Computed values

Ni₃ZnO₇ in R-3, biaxial ε∥ = -1%, (0001) plane
functional: r²SCAN
volume: 10.0 Å³ per atom

MgZr3N4 in Pm-3m
functional: HSE06
volume: 11.5 Å³ per atom

MgCd₃S₂Se₂ in R3m, biaxial ε∥ = +2%, (0001) plane
functional: PET-MAD-S 1.6 (machine-learned potential)
volume: 21.4 Å³ per atom

Y₃AgPd₂Si₂Ge in Amm2, ε_[100] = +1%, uniaxial
functional: SevenNet-0 (machine-learned potential)
volume: 19.6 Å³ per atom

Cu₂SnTe₃ in Cmc2₁, biaxial ε∥ = -1%, (001) plane
functional: PBEsol
volume: 27.7 Å³ per atom

B₂ClBr₅ in Pm
functional: PET-MAD-S 1.6+D3(BJ) (machine-learned potential)
volume: 29.3 Å³ per atom

C28H30O2S2 in P-1, at 4 GPa
functional: HSE06+D3
volume: 7.8 Å³ per atom
experiment: C28H30O2S2 (P-1) at ambient pressure: volume 9.95 Å³/atom (293 K, diffraction)

Sn₄S₃Te in Cmmm, pressure: 2 GPa
functional: SG4
volume: 24.3 Å³ per atom